compound & space group & functional & remark & highest zone-center phonon [cm-1] & experiment \\
\hline
CuGaSeS & I212121, no. 24 & r2SCAN & without LO-TO splitting & 333 & - \\
Pb(N3)Cl & P21/m, no. 11 & r2SCAN & without LO-TO splitting & 2096 & - \\
Na2PdC2 & P-3m1, no. 164 & r2SCAN & without LO-TO splitting & 1885 & highest zone-centre phonon = 1862 cm⁻¹ (powder, Raman) \\
RbTiBr3 & P-1, no. 2 & r2SCAN+U+rVV10 & without LO-TO splitting & 253 & - \\
Ba7Ta3O15 & P1, no. 1 & r2SCAN & without LO-TO splitting & 800 & - \\
CsAg(NO3)2 & C2/m, no. 12 & r2SCAN & without LO-TO splitting & 1491 & - \\
CaBi2F12 & P-1, no. 2 & r2SCAN+rVV10 & without LO-TO splitting & 599 & - \\
Ba2Sr(AsO4)2 & R-3m, no. 166 & r2SCAN & has imaginary modes; without LO-TO splitting & 874 & - \\